DFT results

With DFT-r2SCAN, we obtain for Ti8Ge [I4/mmm] (-1% uniaxial strain along [110]) a lattice constant a of 8.721 Å, a lattice constant c of 3.959 Å, a density of 5.026 g/cm³, a mean distance to the nearest neighbour of 2.830 Å, a shortest distance from Ge to its first shell of neighbours of 2.814 Å and a longest distance from Ge to its first shell of neighbours of 2.892 Å.
Calculations on Fe3Ir2Ni5 [P3m1] (-1.5% uniaxial strain along [0001]) with PET-OMat-S (machine-learned potential) yield an energy relative to the unstrained cell of 2.409 meV/atom and a uniaxial stress, positive in tension of -4.220 GPa.
With revTPSS, we obtain for Cd3SnS3Te [Amm2] a reflectance at 589 nm of 36.19 %, a refractive index at 589 nm of 3.347, an extinction coefficient at 589 nm of 1.443, a refractive index at 193 nm of 1.419 and an extinction coefficient at 193 nm of 1.683.
With MACE-MPA-0 (machine-learned potential), we obtain for MgSrSi [Pnma] a volume of 25.4 Å³ per atom.
With vdW-DF3-opt1, we obtain for SnInCu₂Ag₂Sc₂ [P-4m2] a volume of 17.4 Å³ per atom.
Calculations on Bi₅InSr₂ [I4/mmm] (started as Fmmm) with rVV10 yield a volume of 32.9 Å³ per atom.
Calculations on RuPd5 [C2/m] (+0.8% uniaxial strain along [100]) with DFT-PBEsol yield a computed band gap of 0.00 eV.
Calculations on CrCo [Pnma] (at 20 GPa) with WC yield a computed band gap of 0.00 eV.
Calculations on CaOsPtSi2 [I-4m2] with DFT-PBEsol yield a reflectance at 589 nm of 52.53 %, a refractive index at 589 nm of 2.977, an extinction coefficient at 589 nm of 3.044, a refractive index at 193 nm of 2.065 and an extinction coefficient at 193 nm of 1.894.
Calculations on NaIrF6 [R-3m] with DFT-PBEsol yield a volume of 13.6 Å³ per atom.
Calculations on Nb4VC4 [I4/m] (on the lattice of Nb4ZrC4) with DFT-PBEsol yield a magnetic moment of 0.10 μB per atom.
Calculations on MoV₂Ge₂ [P4/mbm] with r2SCAN+D3(BJ)-ATM yield a density of states within about 0.2 eV of the Fermi level of 0.799 states/eV per atom.
Calculations on BiNdSbO₄Br [I4/mmm] (on the lattice of NdBiSbO4I) with v2-sregTM yield a largest spin moment on one atom of 2.765 μB.
With DFT-r2SCAN, we obtain for Al₄NiCoRh₂ [P4mm] a density of 7.192 g/cm³, a mean distance to the nearest neighbour of 2.510 Å, a lattice constant a of 2.928 Å, a lattice constant c of 11.62 Å and a mean distance from the Rh site to its 14 nearest neighbours of 2.728 Å.
Calculations on Ga₂Sr₄C [I4₁/amd] with MS-PBEl yield a density of states within about 0.4 eV of the Fermi level of 0.894 states/eV per atom.
With GLLB-SC, we obtain for GeSi5 [P-3m1] (-2% uniaxial strain along [0001]) a hole mass (harmonic mean over directions) of 0.210 m_e.
Calculations on Ag₃Pt₆Rh [P3m1] with HSE12 yield a density of states within about 0.2 eV of the Fermi level of 0.423 states/eV per atom, a spin polarisation near the Fermi level of -27.53 % and a largest spin moment on one atom of 1.690 μB.
With DFT-r2SCAN, we obtain for YNi4GaAl2 [R-3m] a bulk modulus of 127 GPa.
With DFT-r2SCAN, we obtain for zincblende manganese mononitride a bulk modulus of 291 GPa. In the lab, MnN (I4/mmm) shows a bulk modulus of 173 GPa (powder, X-ray diffraction in a diamond anvil cell).
With DFT-r2SCAN, we obtain for Mo₃Ru [P2₁/m] (at 6 GPa) a volume of 15.0 Å³ per atom.
Calculations on tellurium [P3₁21] (+5.4% shear strain between [11-20] and [1-100]) with r2SCAN+D3(BJ) yield a computed band gap of 0.27 eV. When unstrained Te (hexagonal, P3121) is measured, the band gap is 0.32 eV (electrical conductivity).
Calculations on Si2GeC3 [Cm] (+0.8% biaxial strain in the (100) plane) with PET-MAD-S 1.6 (machine-learned potential) yield an energy relative to the unstrained cell of 2.385 meV/atom and a mean in-plane stress, positive in tension of 4.257 GPa.
With rev-vdW-DF2, we obtain for SbICl₆ [P-42₁m] a volume of 33.3 Å³ per atom.
With DFT-PBEsol, we obtain for Mo₆BaKSe₆ [P-6] a volume of 21.8 Å³ per atom.
Calculations on Ag3TlHfS4 [P-43m] with DFT-HSE06 yield a density of 5.537 g/cm³, a mean distance to the nearest neighbour of 2.544 Å, a lattice constant a of 6.303 Å and a mean distance from the Hf site to its 4 nearest neighbours of 2.384 Å.
With PET-OMat-S (machine-learned potential), we obtain for In₄CoRu₃La₂ [P-4m2] a volume of 22.6 Å³ per atom.
Calculations on Re₃VTe₈ [R-3m] with r2SCAN-L (remark: doubtful: it includes the strain energy of another functional's geometry) yield a formation energy of 0.10 eV per atom.
Calculations on ordered BaCaZnAs₀.₅P₀.₅Bi [Cm] (at 6 GPa) with PET-OMat-S+D3(BJ) (machine-learned potential) yield a volume of 25.7 Å³ per atom.
Calculations on C12H8AgN5O3 [C2] (at 2 GPa) with r2SCAN+D3(BJ) yield a volume of 9.6 Å³ per atom. Experiment gives C12H8AgN5O3 (C2) at ambient pressure a volume of 11.46 Å³/atom (293 K, diffraction).
With DFT-r2SCAN, we obtain for NiIrFeNb [Pmmm] (spins parallel) a density of states within about 0.4 eV of the Fermi level of 0.468 states/eV per atom, a spin polarisation near the Fermi level of -44.01 % and a largest spin moment on one atom of 2.423 μB.
Calculations on potassium cobalt fluoride [P4/mmm] with optB86b-vdW yield a volume of 13.3 Å³ per atom. Experiment gives KCoF3 (Pm-3m) a volume of 13.49 Å³/atom (diffraction).
With PET-OMAD-S (machine-learned potential), we obtain for ordered Co₃Si₀.₅Ge₁.₅ [Cm] (-3.6% uniaxial strain along [001]) a volume of 11.9 Å³ per atom.